{"compound": "α-elemental iron", "method": "DFT-PBEsol", "density of states N(E) averaged over approximately EF ± 0.2 eV [states/eV per atom]": 0.973, "mean carrier speed at the Fermi energy [10⁵ m/s]": 3.941, "spin polarization near the Fermi level [%]": 46.61, "largest local magnetic moment (spin contribution) [μ_B]": 2.243, "observed": "ordered moment 2.2 μB (for Fe, neutron scattering)"}
{"compound": "Na₂SnGeCl₆", "space_group": "P4/mmm", "system": "at 8 GPa", "method": "DFT-PBEsol", "density of states N(E) averaged over approximately EF ± 0.2 eV [states/eV per atom]": 0.078}
{"compound": "NbWSe₄", "system": "two-dimensional (2D) nanosheet", "method": "PBE+rVV10L", "density of states N(E) averaged over approximately EF ± 0.2 eV [states/eV per atom]": 0.590}
{"compound": "CaCdGe", "space_group": "P-62m", "method": "DFT-PBEsol", "remark": "doubtful", "density of states N(E) averaged over approximately EF ± 0.2 eV [states/eV per atom]": 0.107}
{"compound": "PtPdSi₂", "space_group": "Pmc2₁", "system": "+1.5% uniaxial strain along [010], other dimensions held", "method": "DFT-PBE", "density of states N(E) averaged over approximately EF ± 0.2 eV [states/eV per atom]": 0.258, "strain energy per atom [meV atom⁻¹]": 2.596, "uniaxial tensile stress (negative in compression) [GPa]": 3.678}
{"compound": "Li3Ag3Sn2", "space_group": "Pmm2", "system": "+2% biaxial strain in the (001) plane", "method": "LDA (VWN)", "density of states N(E) averaged over approximately EF ± 0.2 eV [states/eV per atom]": 0.251}
{"compound": "TaNbC₂", "space_group": "P-6m2", "system": "+1.5% biaxial strain in the (0001) plane", "method": "RPBE", "density of states N(E) averaged over approximately EF ± 0.2 eV [states/eV per atom]": 0.856}
{"compound": "Sn3Si5", "space_group": "R3m", "system": "+1.6% biaxial strain in the (0001) plane", "method": "DFT (LDA)", "density of states N(E) averaged over approximately EF ± 0.2 eV [states/eV per atom]": 0.036, "strain energy per atom [meV atom⁻¹]": 5.898, "mean biaxial stress (tension positive) [GPa]": 2.361}
{"compound": "TiSSe", "space_group": "P-3m1", "system": "+2% uniaxial strain along [1-100]", "method": "GFN1-xTB (tight binding)", "remark": "doubtful: it relaxed to a cell whose proportions differ from the given one's by over 8%", "density of states N(E) averaged over approximately EF ± 0.2 eV [states/eV per atom]": 0.631, "strain energy per atom [meV atom⁻¹]": 2.335, "uniaxial tensile stress (negative in compression) [GPa]": 1.683}
{"compound": "HfVS₄", "space_group": "P-6m2", "system": "+1.6% biaxial strain in the (0001) plane, other dimensions held", "method": "DFT (LDA)", "density of states N(E) averaged over approximately EF ± 0.2 eV [states/eV per atom]": 0.434, "spin polarization near the Fermi level [%]": -51.87, "largest local magnetic moment (spin contribution) [μ_B]": 0.651}
{"compound": "MnHgSSe", "space_group": "P3m1", "method": "DFT-PBEsol", "remark": "doubtful", "density of states N(E) averaged over approximately EF ± 0.2 eV [states/eV per atom]": 0.075, "spin polarization near the Fermi level [%]": 23.40}
{"compound": "Ga₂SeTe₂", "system": "two-dimensional (2D) nanosheet", "method": "DFT-PBE", "density of states N(E) averaged over approximately EF ± 0.2 eV [states/eV per atom]": 0.402}
{"compound": "PdPt₃SiGe₃", "space_group": "Pm", "method": "DFT-PBEsol", "density of states N(E) averaged over approximately EF ± 0.2 eV [states/eV per atom]": 0.245}
{"compound": "Zr₂TiVC₄", "space_group": "Pmmm", "system": "+2% uniaxial strain along [100]", "method": "DFT-PBE", "density of states N(E) averaged over approximately EF ± 0.2 eV [states/eV per atom]": 0.324, "strain energy per atom [meV atom⁻¹]": 5.503, "uniaxial tensile stress (negative in compression) [GPa]": 7.709}
{"compound": "thulium (Tm)", "space_group": "P6₃/mmc", "method": "DFT-r2SCAN", "density of states N(E) averaged over approximately EF ± 0.2 eV [states/eV per atom]": 2.842, "mean carrier speed at the Fermi energy [10⁵ m/s]": 0.912, "spin polarization near the Fermi level [%]": -76.21, "largest local magnetic moment (spin contribution) [μ_B]": 1.371, "observed": "ordered moment 7 μB (hexagonal, for Tm, neutron diffraction)"}
{"compound": "La2GaAlSe6", "space_group": "P4/mmm", "method": "DFT-PBEsol", "density of states N(E) averaged over approximately EF ± 0.2 eV [states/eV per atom]": 0.286}